Simulation summary

Experiment gives FeAl (Pm-3m) a volume of 12.32 Å³/atom (diffraction). Calculations on iron monoaluminide in Pm-3m with DFT (PBEsol) yield a volume per atom of 12 Å3/atom. With r2SCAN+SOC, we obtain for Rb2AgBi in Cmcm a volume per atom of 40 Å3/atom. With LAK, we obtain for Al3PSb2 in I-4m2 (at 3 GPa) a volume per atom of 26 Å3/atom. Calculations on NaLi3H4Se4 in C2 with PET-MAD-S 1.6+D3(BJ) (machine-learned potential) yield a volume per atom of 19 Å3/atom. With BEEF-vdW, we obtain for ZnHfAs2 in R-3m a volume per atom of 20 Å3/atom. With r2SCAN meta-GGA, we obtain for ScAlN2 in R-3m a volume per atom of 10 Å3/atom. Calculations on zinc silicon nitride in R3m (under 3 GPa pressure) with PET-OMat-S (machine-learned potential) yield a volume per atom of 11 Å3/atom. Calculations on FePbF6 in Fm-3m with DFT (PBEsol) yield a volume per atom of 19 Å3/atom. Calculations on TaPdNi2Ge2 in P4mm with SevenNet-0 (machine-learned potential) yield a volume per atom of 14 Å3/atom. Calculations on Ta2WC2Si in I4mm with r2SCAN meta-GGA yield a volume per atom of 13 Å3/atom. With PET-MAD-S 1.6 (machine-learned potential), we obtain for CsH2N in Cm (-1% biaxial strain in the (100) plane) (remark: doubtful: it relaxed to a cell whose proportions differ from the given one's by over 8%) a volume per atom of 18 Å3/atom. Measurements on LaAuO3 (Pbcm) find a volume of 15.02 Å³/atom (diffraction). With optB88-vdW, we obtain for LaAuO3 in P21/m a volume per atom of 16 Å3/atom. In experiments on unstrained Si (Fd-3m), the volume is 20.02 Å³/atom (300 K, diffraction). Calculations on hexagonal diamond Si in P63/mmc (-1.5% biaxial strain in the (10-10) plane) with PET-OMAD-S (machine-learned potential) yield a volume per atom of 20 Å3/atom. Calculations on CaGa2SiN4 in I-42m (under 6 GPa pressure) with r2SCAN meta-GGA yield a volume per atom of 11 Å3/atom. As measured, Li3BN2 (P42/mnm) at ambient pressure has a volume of 9.45 Å³/atom (diffraction). With DFT (PBEsol), we obtain for lithium boron nitride in P42/mnm (under 10 GPa pressure) a volume per atom of 8 Å3/atom. Calculations on Cs4SnPbSb4 in I222 with DFT-LDA yield a volume per atom of 45 Å3/atom. With PET-OMat-S (machine-learned potential), we obtain for ordered Ga0.5Al0.5N in P4/mmm (under 3 GPa pressure) a volume per atom of 9 Å3/atom. Calculations on ScPd5Sb in P4/mmm with HSE06 hybrid DFT yield a volume per atom of 17 Å3/atom. With Stillinger-Weber (force field), we obtain for Hg6SSe4Te in P3m1 a volume per atom of 28 Å3/atom. With r2SCAN meta-GGA, we obtain for TlCu3O2 in P-3m1 (remark: doubtful: it relaxed to a cell whose proportions differ from the given one's by over 8%) a volume per atom of 16 Å3/atom. With OFR2, we obtain for Ta2W3 in R-3m a volume per atom of 16 Å3/atom. With PET-OMAD-S (machine-learned potential), we obtain for Na2AuH5 in I4mm a volume per atom of 12 Å3/atom. Calculations on MgHg4Se4Te in I-4m2 (under biaxial strain of +2.4% in the (001) plane) with DFT (PBEsol) yield a volume per atom of 30 Å3/atom. Calculations on Rh4Pt in I4/m with DFT (PBEsol) yield a volume per atom of 14 Å3/atom.